Calculated properties

Formula; Symmetry; System; Method; Remark; Result; experiment
Cr5In2Ti; P-4m2, no. 115; -; OFR2; -; volume 14.0 Å³/atom; -
anticotunnite magnesium silicide; -; +1.6% uniaxial strain along [001]; HSEsol; -; calculated band gap 0.00 eV; unstrained Mg2Si (antifluorite, Fm-3m): band gap 0.77 eV (0 K, indirect)
La2Si2O7; C2/m; at 10 GPa; MACE-MPA-0+D3(BJ) (machine-learned potential); -; volume 13.2 Å³/atom; La2Si2O7 (P-1) at ambient pressure: volume 13.17 Å³/atom (diffraction)
Ba4O12Ru3Ti; R-3m, no. 166; at 2.5 GPa; r2SCAN meta-GGA; -; magnetic moment 0.20 μB/atom; -
Bi4NiPd3Zr4; Fmm2, no. 42; -; PET-OMat-S (machine-learned potential); doubtful: it includes the strain energy of another functional's geometry; formation energy -0.43 eV/atom; -
Ag2MgSe4Te; Imma, no. 74; +1% biaxial strain in the (010) plane; HSE06 hybrid DFT; -; calculated band gap 0.00 eV; -
AlCu6Ti5; Immm, no. 71; +0.8% biaxial strain in the (010) plane; DFT (PBEsol); -; magnetic moment 0.31 μB/atom; -
Ba3LaZn4; P4/mmm, no. 123; -; mBEEF; doubtful: it includes the strain energy of another functional's geometry; formation energy -0.19 eV/atom; -
Mn5Pt4Au; P4/mmm; spins ferromagnetic; BLYP; -; "density of states within about 0.4 eV of the Fermi level 0.633 states/eV per atom; spin polarisation near the Fermi level -40.00 %; largest spin moment on one atom 3.827 μB"; -
CuSc2Ti; P4/mmm, no. 123; -1.5% uniaxial strain along [001]; r2SCAN meta-GGA; -; mean transverse strain 0.578 %; -
CsRhS2; R3m, no. 160; -; r2SCAN+rVV10; -; electron effective mass 0.51 m_e; -
α-Ta2C; P-3m1; +3% biaxial strain in the (11-20) plane, other dimensions held; TASK; -; density of states within about 0.2 eV of the Fermi level 0.220 states/eV per atom; -
C8H32N4O16P4; I-4, no. 82; at 1 GPa; rVV10; without LO-TO splitting; highest zone-center phonon 3264 cm-1; -
Ni3Cd; I4/mmm; -; DFT (PBEsol); -; volume 12.4 Å³/atom; -
CrIr2Te4; C2/m, no. 12; -; v2-sregTM; -; magnetic moment 0.57 μB/atom; -
Ba4Pd4Li3CuZn4; R3m; -; r2SCAN meta-GGA; -; volume 24.0 Å³/atom; -
alpha-carbon monoxide; P213, no. 198; at 1 GPa; DD-RSH-CAM; -; calculated smallest direct gap 12.16 eV; -
K2CdSn; Cmcm; -; SevenNet-0 (machine-learned potential); -; volume 38.6 Å³/atom; -
AgCuGa2V4; Pm, no. 6; -; AM05; -; density of states within about 0.2 eV of the Fermi level 0.682 states/eV per atom; -
Ru2V3; P4/mmm, no. 123; -1% biaxial strain in the (110) plane; r2SCAN meta-GGA; -; strain normal to the (110) plane 0.940 %; -
Al4N2PSb; Amm2, no. 38; -; PET-MAD-S 1.6 (machine-learned potential); doubtful: it relaxed to a cell whose proportions differ from the given one's by over 8%; volume 16.0 Å³/atom; -
Ge2NiVZr2; P-4m2, no. 115; -; MS-PBEl; -; "density of states within about 0.2 eV of the Fermi level 0.593 states/eV per atom; spin polarisation near the Fermi level 16.54 %; largest spin moment on one atom 1.111 μB"; -
α-MnMoO4-type chromium vanadate; C2/m, no. 12; at 4.5 GPa; PET-OMat-S+D3(BJ) (machine-learned potential); -; volume 11.9 Å³/atom; CrVO4 (C2/m) at ambient pressure: volume 11.66 Å³/atom (293 K, diffraction)
Fe3O14SbSi2Sr3; P321, no. 150; spins 120° order; HSE06 hybrid DFT; -; "calculated smallest direct gap 4.313 eV; largest spin moment on one atom 3.845 μB; energy relative to the parallel start -12.71 meV per Fe atom"; Fe3O14SbSi2Sr3 (P321): ordered moment 4.31 μB (for Fe, 1.8 K, neutron powder diffraction)